Computed values

In the lab, TiC (Fm-3m) shows a volume of 10.13 Å³/atom (diffraction). DFT (LDA) predicts that rocksalt titanium monocarbide has an atomic volume of 9.7 Å^3/atom. DFT-HSE06 predicts that FrAg₂CuTe₂ [C2/m] has a computed band gap of 2.86 eV. rMS-RPBEl gives Sn₂H₂Cl₄ [P2₁/c] a reciprocal of the direction-averaged inverse hole effective mass of 2.368 mₑ. r2SCAN+D3(BJ) gives SbAs₃Se₆ [P2₁/m] (+1.6% uniaxial strain along [100]) an effective mass of electrons of 0.23 mₑ.